First-principles data

thallium arsenic selenide (space group R3m) by PBE → E_form -0.30 eV atom⁻¹
AgTiGe, slab model of the (10-10) surface, about 12 Å thick (on the ordered crystal's own axes), with Tl for the outermost Ag by r2SCAN (remark: doubtful) → work function Φ 3.56 eV
pyrite-type ruthenium disulphide(001) slab, 11.2 Å film by LDA (remark: doubtful: it includes the strain energy of another functional's geometry) → surface energy 1.54 J/m2
Hf2ZrTi2N5 (space group C2/m), neutral V_N center (next to 2 Hf, 2 Ti and 2 Zr), 30-atom cell by r2SCAN → average displacement of first-nearest-neighbor atoms away from the defect site 0.033 angstrom, largest displacement of a host atom 0.056 angstrom
titania (space group Fd-3m), neutral V_O center, 24-atom cell by PBE → calculated maximum bandgap in the neighbourhood of the Fermi energy 2.623 eV, calculated HOMO-LUMO gap 0.594 eV; vs lab value: undoped TiO2 (I41/amd): band gap = 3.31 eV (powder, diffuse reflectance)
9R metallic lithium (space group R-3m) by r2SCAN → D(E) averaged from about 0.4 eV below to about 0.4 eV above EF 0.432 states/eV per atom
WMoS2Se2 (space group Cm), two-dimensional structure, 2 layers by PBEsol → ionization potential 5.22 eV
Mg2Cd2HgTe3Se2 (space group C2) by r2SCAN → ρ 5.279 g/cc, average nearest-neighbour interatomic distance 2.670 angstrom, cell length a 14.15 angstrom, lattice parameter b 6.341 angstrom, unit-cell edge length c 10.02 angstrom, conventional unit cell angle β 134.8 °
AlIn3O6 (space group R3) by HSE06@PBE → calculated bandgap energy 3.05 eV
Ti5C2N3 (space group Immm) by PBE → cell length a 3.032 angstrom, lattice parameter b 4.274 angstrom, unit-cell edge length c 15.16 angstrom, ρ 5.162 g/cc, average nearest-neighbour interatomic distance 2.126 angstrom, minimum distance between any two atoms 2.121 angstrom
InGa3Te2Se2 (space group P3m1), Si_Ga center (next to 1 Ga and 3 Te), 16.7% Si by PBEsol+D3 → calculated HOMO-LUMO gap 0.000 eV
Sn3Ge3P7N (space group P-6) by PBEsol (remark: doubtful) → E_form 0.11 eV atom⁻¹
ScInAl2O6 (space group R3), neutral Sc vacancy, 40-atom cell by PBEsol → net spin magnetic moment per cell 3 μB, highest spin magnetic moment among all atomic sites 0.389 μB
thorium digermanide, slab model of the (001) surface, about 10 Å thick, with Hf for the outermost Th by HSEsol → calculated bandgap energy 0.00 eV
Na2GeO3 (space group Cmc21) by SevenNet-l3i5 (machine-learned potential) → volume 14.4 Å^3/atom; vs lab value: volume = 13.78 Å³/atom (diffraction)
Ti3CoNi2GeSi2 (space group Pm) by MACE-MPA-0 (machine-learned potential) → bulk elastic modulus 175 GPa